First-principles data

| Crystal | Symmetry | System | measured | Theory | Remark | Result |
|---|---|---|---|---|---|---|
| Re2Mo2S7Se | #156 | 1 GPa | - | HSE12s+SOC | - | DOS within ~0.4 eV of E_F 0.307 states/eV per atom |
| Al4CoFeO8 | #216 | - | - | DFT (r2SCAN) | not the ground state | DOS within ~0.4 eV of E_F 0.237 states/eV per atom; spin polarization near the Fermi level -100 %; maximum atom-resolved spin moment 3.389 μ_B |
| Co2Mn13 | #12 | 7.5 GPa | - | DFT-PBEsol | doubtful | DOS within ~0.4 eV of E_F 1.381 states/eV per atom; spin polarization near the Fermi level 3.97 %; maximum atom-resolved spin moment 0.979 μ_B |
| RhCoTiSi | #65 | biaxial ε_∥ = +2%, (001) plane | - | WC | - | DOS within ~0.4 eV of E_F 0.656 states/eV per atom |
| Ti4Si5Ge3 | Cm | - | - | DFT (r2SCAN) | - | DOS within ~0.4 eV of E_F 0.285 states/eV per atom |
| MoV2S6 | #2 | - | - | rVV10 | - | DOS within ~0.4 eV of E_F 0.539 states/eV per atom; spin polarization near the Fermi level 1.38 %; maximum atom-resolved spin moment 0.122 μ_B |
| Sc8ZrP6 | R-3 | at 1.5 GPa | - | hybrid DFT (HSE06) | - | DOS within ~0.4 eV of E_F 0.339 states/eV per atom |
| RhIrV3 | #107 | - | - | DFT-PBEsol | - | DOS within ~0.4 eV of E_F 0.986 states/eV per atom; energy difference ΔE with respect to the Cmmm ordered configuration 2.134 meV atom⁻¹ |
| FeSi5 | I4/mcm | - | - | DFT (LDA) | - | DOS within ~0.4 eV of E_F 0.494 states/eV per atom |
| Fe2La2SiGe3 | #6 | - | - | DFT (r2SCAN) | - | DOS within ~0.4 eV of E_F 0.525 states/eV per atom |
| NiZrSi | #62 | - | - | vdW-DF-cx | doubtful: the average over energy may be far from the value at the Fermi level itself, and can even change the other way | DOS within ~0.4 eV of E_F 0.487 states/eV per atom |
| beta-Fe2PO5 | I41/amd | - | Fe2PO5 (Pnma): ordered moment 4.22 μB (for Fe, the larger of two iron sites, at 12.1 K) | DFT-PBEsol | not the ground state | DOS within ~0.4 eV of E_F 0.557 states/eV per atom; spin polarization near the Fermi level -81.03 %; maximum atom-resolved spin moment 3.867 μ_B |
| V2WN3 | P3 | +2% biaxial strain in the (0001) plane, other dimensions held | - | LAK | - | DOS within ~0.4 eV of E_F 0.637 states/eV per atom |
| C4N5S3 | #2 | 1 GPa | - | HSE06+D3(BJ) | - | DOS within ~0.4 eV of E_F 0.139 states/eV per atom |
| VBa3N3 | #63 | using the Sr3VN3 cell parameters | - | DFT-PBEsol | - | DOS within ~0.4 eV of E_F 0.237 states/eV per atom |
| RuIrMnTi | #131 | - | - | DFT-PBEsol | - | DOS within ~0.4 eV of E_F 0.621 states/eV per atom; spin polarization near the Fermi level 34.67 %; maximum atom-resolved spin moment 3.268 μ_B; energy difference ΔE with respect to the F-43m ordered configuration -32.48 meV atom⁻¹ |